compound & symmetry & theory & volume [Å³ per atom] & lab value \\
\hline
Au$_{2}$Pd$_{2}$Hf & C2/m & DFT (r2SCAN) & 16.7 & - \\
Cd$_{2}$Mg$_{2}$RbSb$_{3}$ & P-4m2 & r²SCAN+rVV10 & 30.6 & - \\
Ra2UAmO6 & C2/m & r²SCAN+U & 17.7 & - \\
CaAu6Sn & P-1 & DFT (r2SCAN) & 20.4 & - \\
Ba2VS4 & I4/mmm & DFT (r2SCAN) & 24.6 & - \\
ordered Hf$_{0.5}$Ti$_{0.5}$NiSn & Pm & DFT (r2SCAN) & 18.0 & - \\
PuTl$_{3}$Rb$_{3}$Br$_{8}$ & R-3m & r²SCAN+rVV10 & 40.0 & - \\
GaMg$_{3}$As$_{3}$ & Pnma & DFT (r2SCAN) & 20.1 & - \\
TaAg$_{2}$RbTe$_{4}$ & Ama2 & r²SCAN+rVV10 & 34.6 & - \\
half-Heusler InLiSi & - & DFT (r2SCAN) & 20.2 & - \\
Al$_{2}$SrGe$_{2}$ & Pnma & DFT (r2SCAN) & 22.9 & - \\
C4H12N2O8SeU & C2/m & r²SCAN+rVV10 & 10.6 & - \\
Pd$_{5}$Ta & C2/m & DFT (r2SCAN) & 15.1 & - \\
Rb$_{4}$Mo$_{5}$O$_{15}$(SeO$_{3}$)$_{2}$·2H$_{2}$O & C2 & DFT (r2SCAN) & 15.4 & volume = 15.29 Å³/atom (293 K, diffraction) \\
C$_{7}$H$_{8}$N$_{2}$S & P2$_{1}$/c & r²SCAN+rVV10 & 9.4 & - \\
Cs3LaTm2Te6 & C2/m & r²SCAN+rVV10 & 39.5 & - \\
Pd$_{9}$MgY$_{2}$ & P4/mmm & DFT (r2SCAN) & 16.5 & - \\
Sr2SnS4 & Cmmm & r²SCAN+rVV10 & 28.7 & Sr2SnS4 (Ama2): volume = 26.61 Å³/atom (diffraction) \\
Ni3TiSb2(PO4)6 & R3 & r²SCAN+U & 12.5 & - \\
In$_{2}$YbSe$_{4}$ & Cccm & r²SCAN+rVV10 & 26.7 & - \\
YSr$_{5}$S$_{6}$ & C2/m & r²SCAN+rVV10 & 25.8 & - \\
FeCo5Ga6 & Immm & DFT (r2SCAN) & 11.8 & - \\
Os$_{2}$Yb & P6$_{3}$/mmc & DFT (r2SCAN) & 17.4 & - \\
Zr3TaSe8 & R-3m & r²SCAN+rVV10 & 25.1 & - \\
SnTl$_{8}$O$_{6}$ & R-3 & r²SCAN+rVV10 & 20.5 & - \\
InPdSr$_{4}$ & C2/c & DFT (r2SCAN) & 38.5 & - \\
Mn$_{2}$OF$_{3}$ & Pnma & r²SCAN+U & 12.2 & - \\
K3Pr2AcO6 & C2/m & DFT (r2SCAN) & 18.8 & - \\
In$_{3}$Na$_{3}$GeO$_{8}$ & R-3m & DFT (r2SCAN) & 12.6 & - \\
TaNbO4 & P2/c & DFT (r2SCAN) & 11.8 & - \\
CsH$_{3}$Se$_{2}$O$_{6}$ & P1 & DFT (r2SCAN) & 14.3 & - \\
GaIn$_{8}$Ca$_{2}$ & P4/mmm & DFT (r2SCAN) & 25.8 & - \\